| compound | space group | system | expt. | theory | remark | result |
|---|---|---|---|---|---|---|
| HfTi2VO8 | C222, #21 | +1.6% biaxial strain parallel to (100) | - | PET-OMat-S (machine-learned potential) | - | volume 12.5 Å³/atom |
| Fe3Al2Si4 | Cmcm, #63 | - | - | HISS | - | calculated band gap 0.00 eV |
| C6H4Br2O2Se | Pc, #7 | at 1.5 gigapascals | - | rVV10 | doubtful | hole mass (harmonic mean over directions) 3.967 m_e |
| Mg2AgAuO4 | Cmmm, #65 | - | - | PBEsol | - | volume 11.8 Å³/atom |
| Sc2Rh4TlAl | P4/mmm, #123 | - | - | r2SCAN | - | volume 15.8 Å³/atom |
| LiGeP | R3m, #160 | - | - | PBEsol | - | formation energy -0.33 eV/atom |
| C12H4P2Se2 | P-1 | - | - | SCAN0 | - | calculated band gap 1.96 eV |
| AgAlSiO4 | I-4, #82 | lattice parameters set to AgAlGeO4 values | - | HSE06 | - | calculated smallest direct gap 3.270 eV |
| C6N6O3 | P21, #4 | - | - | r2SCANh | - | calculated band gap 3.61 eV |
| Ni5In3 | Cmmm, #65 | -0.8% biaxial strain parallel to (010) | - | PBEsol | - | density of states within about 0.2 eV of the Fermi level 0.578 states/eV per atom; energy relative to the unstrained cell 1.126 meV/atom; mean in-plane stress, positive in tension -1.671 GPa |
| Mg2CdZn2Se5 | I-4m2, #119 | - | - | SevenNet-0 (machine-learned potential) | - | bulk modulus 49 GPa |
| Sb2B2P3As | P3m1, #156 | - | - | PBEsol | - | lowest optical phonon at the zone centre (negative if imaginary) 18.35 cm⁻¹ |
| Rb3NbSe3Te | Cmc21, #36 | ordering with Cm symmetry, 40% of pairs unlike | - | PBEsol | - | energy relative to the R3m order 0.313 meV/atom; hole mass (harmonic mean over directions) 1.166 m_e |
| Mg2YSbO6 | R3, #146 | [0001], [1-100] shear strain component = +1.2% | - | HSEsol | - | calculated smallest direct gap 5.460 eV |
| Co2Cu2Al3 | I4mm, #107 | - | - | PET-OMat-S (machine-learned potential) | - | volume 12.2 Å³/atom |
| CsH3Zn2S2O10 | C2/m | - | - | PBEsol | - | bulk modulus 26 GPa |
| Au2CdGeS3Se | Cm, #8 | - | - | PET-OMat-S (machine-learned potential) | without LO-TO splitting | highest zone-center phonon 361 cm-1 |
| YGaI2Cl2 | P-1, #2 | +2% biaxial (001) strain at constant perpendicular cell length | - | vdW-DF | doubtful | electron effective mass 1.39 m_e |
| Ga5H9 | I4mm, #107 | at 1 gigapascals | - | TASK | - | onset of strong absorption (10 per μm) 3.557 eV; reflectance at 589 nm 12.21 %; refractive index at 589 nm 2.075; extinction coefficient at 589 nm 0.000; refractive index at 193 nm 1.752; extinction coefficient at 193 nm 1.031 |
| CaIrO3-type MgGeO3 | - | +1% biaxial (001) strain at constant perpendicular cell length | - | PET-OMAD-S (machine-learned potential) | - | energy relative to the unstrained cell 2.458 meV/atom; mean in-plane stress, positive in tension 4.183 GPa |
| beta-CuGaO2 | - | -2.4% uniaxial strain parallel to [001] | unstrained CuGaO2 (Pna21): volume 11.90 Å³/atom (293 K, diffraction) | r2SCAN | - | volume 11.8 Å³/atom |
| Nb4Ga3 | P6/mmm, #191 | +1% uniaxial strain parallel to [1-100] | - | r2SCAN | - | density of states within about 0.2 eV of the Fermi level 0.758 states/eV per atom; energy relative to the unstrained cell 0.926 meV/atom; uniaxial stress, positive in tension 1.783 GPa |
| BaCu2O2 | I41/amd, #141 | - | volume 16.48 Å³/atom (diffraction) | rigid-ion Morse (force field) | doubtful: it relaxed to a cell whose proportions differ from the given one's by over 8% | volume 16.0 Å³/atom |
| C15H10O2 | P-1, #2 | at 4.5 gigapascals | - | HSE06+D3 | - | calculated smallest direct gap 2.202 eV |